With rigid-ion Morse (force field), we obtain for thortveitite-type scandium disilicate a V/N of 11.7 Å^3/atom. Measurements on Sc2Si2O7 (C2/m) find a volume of 11.47 Å³/atom (diffraction).
With PBEsol, we obtain for MnCo₂Al in #225 ((111)-plane biaxial strain: +1.2%) a magnetization M of 1.00 Bohr magnetons per atom. In experiments on unstrained MnCo2Al (Fm-3m), the saturation moment per atom is 0.99 μB (polycrystal, 5 K, SQUID magnetometry).
Calculations on NiAs-type magnesium sulfide with PBEsol yield a calculated band gap of 3.34 eV.
With HSE06, we obtain for In₄N₂PAs in #156 a density of states N(E) averaged over approximately EF ± 0.2 eV of 0.065 states/eV per atom.
Calculations on Al2CO in I-42d with PET-OMat-S (machine-learned potential) yield a min. optical phonon freq. at Γ (imag. as negative) of 260.7 1/cm, a lattice thermal conductivity at 300 K, averaged over x, y and z of 30.52 W/m-K, a lattice thermal conductivity perpendicular to the c axis at 300 K of 28.91 W/m-K, a phonon thermal conductivity along the c-axis at 300 K of 33.74 W/m-K and a direction-averaged lattice contribution to the thermal conductivity at 300 K with every element isotopically pure of 30.57 W/m-K.
With r2SCAN, we obtain for Y2ScInN4 in Cmmm (-2.4% biaxial strain in the (001) plane) (remark: doubtful) a static dielectric constant of 75.8.
With PET-OMat-S (machine-learned potential), we obtain for Na2Ta2SeS3 in P3m1 a min. optical phonon freq. at Γ (imag. as negative) of 38.31 1/cm.
Calculations on KAl₂BiO₆ in #146 (8 GPa) with r2SCAN (remark: doubtful) yield a static dielectric constant of 12.0.
With LDA+U, we obtain for CsK₄CuO₂Se in #123 a calculated direct band gap of 1.474 eV.
With PBEsol, we obtain for K2ThSnSe4 in P2/m a bulk modulus B0 of 35 GPa.
With WC, we obtain for BaSrAl₂Ga₂O₈ in #147 ((0001)-plane biaxial strain: +0.5%) a V/N of 14.2 Å^3/atom.
With r2SCAN, we obtain for WPt₂Ni in #139 a density of states N(E) averaged over approximately EF ± 0.2 eV of 0.638 states/eV per atom and a mean Fermi velocity ⟨vF⟩ of 3.697 10⁵ m/s.
Calculations on Co₅Al₂In in #139 with HSE06 yield a magnetization M of 1.08 Bohr magnetons per atom.
Calculations on HgMg₄S₅ in #119 with r2SCAN yield an effective mass of electrons of 0.32 m₀.
With LDA, we obtain for MgHgTe₂ in #115 a calculated band gap of 0.60 eV.
With r2SCAN, we obtain for Ru₄CoNi₅ in #10 (remark: doubtful) a V/N of 12.1 Å^3/atom.
Calculations on gold(I) sulfide (Au₂S) in #224 ([111] axis strained by +1.6%, remaining dimensions unchanged) with CHGNet 0.3.0 (machine-learned potential) yield a strain energy per atom of 1.461 meV per atom and a uniaxial stress (tension positive) of 1.133 GPa.
Calculations on 1T-niobium ditelluride with r2SCAN+D3(BJ) yield a density of states N(E) averaged over approximately EF ± 0.4 eV of 0.565 states/eV per atom and a maximum zone-centre vibrational frequency of the computational cell of 263.9 1/cm.
With PET-MAD-S 1.6 (machine-learned potential), we obtain for CaMg₂Al₂N₄ in #8 (remark: without LO-TO splitting) an ω_max(Γ) of 807 1/cm.
Calculations on CdP2 in I4122 with revPBE0 yield a calculated direct band gap of 2.897 eV. Measurements on CdP2 (P43212) find a band gap of 2.06 eV (single crystal, 300 K).
With HISS, we obtain for Fe2PtPd in P4/mmm (+1.6% biaxial strain in the (001) plane) (remark: doubtful: it relaxed to a cell whose proportions differ from the given one's by over 8%; without LO-TO splitting) an ω_max(Γ) of 218 1/cm.
With SG4, we obtain for L12 HfPt₃ ((001)-plane biaxial strain: -0.75%) a min. optical phonon freq. at Γ (imag. as negative) of 119.2 1/cm.
Calculations on ScGaZnO4 in R3m (+1.5% biaxial strain in the (0001) plane) with PBEsol yield a static dielectric constant of 17.1.
Calculations on NaAgCdSiTe4 in I-4 with HSE06 (remark: without LO-TO splitting) yield an ω_max(Γ) of 358 1/cm.